{"compound": "trigonal TiWNa2S4", "space_group": "P3m1", "system": "at 1 GPa", "method": "PBEsol", "magnetic moment [μ_B/atom]": 0.07}
{"compound": "hexagonal Zr5AgSb3", "space_group": "P6_3/mcm", "system": "+1.6% uniaxial strain along [11-20]", "method": "PBE", "computed E_gap [eV]": 0.00}
{"compound": "Ru2Rh", "space_group": "C2/c", "system": "+2.4% uniaxial strain along [001]", "method": "r2SCAN", "V/N [A^3/atom]": 13.7}
{"compound": "tetragonal PtPb4", "space_group": "P4/nbm", "system": "-2.25% biaxial strain in the (100) plane", "lab value": "unstrained PtPb4 (P4/nbm): volume 26.55 Å³/atom (diffraction)", "method": "SevenNet-0 (machine-learned potential)", "V/N [A^3/atom]": 28.2}
{"compound": "tetragonal Co2ZrSi2", "space_group": "I4/mmm", "system": "-1% biaxial strain in the (110) plane", "method": "r2SCAN", "DOS near EF (about ±0.2 eV) [states/eV per atom]": 0.439, "E(ε) − E(0) [meV atom⁻¹]": 3.740, "mean biaxial stress (tension positive) [GPa]": -4.551}
{"compound": "sperrylite (platinum diarsenide)", "method": "PBE+D3(BJ)", "GH [GPa]": 90.45, "VRH Young's modulus [GPa]": 226.5, "elastic stiffness constant C11 [GPa]": 319.5, "elastic stiffness constant C12 [GPa]": 68.52, "elastic stiffness constant C44 [GPa]": 72.48, "Poisson's ratio (Voigt–Reuss–Hill average)": 0.252}
{"compound": "tetragonal Si5C", "space_group": "I-4m2", "system": "+2% uniaxial strain along [001]", "method": "PET-MAD-S 1.6 (machine-learned potential)", "V/N [A^3/atom]": 16.5}
{"compound": "In5AlSb6", "space_group": "Cm", "system": "+1.5% uniaxial strain along [010]", "method": "PBE", "E(ε) − E(0) [meV atom⁻¹]": 0.986, "stress along the uniaxial loading direction (positive for tension) [GPa]": 0.674}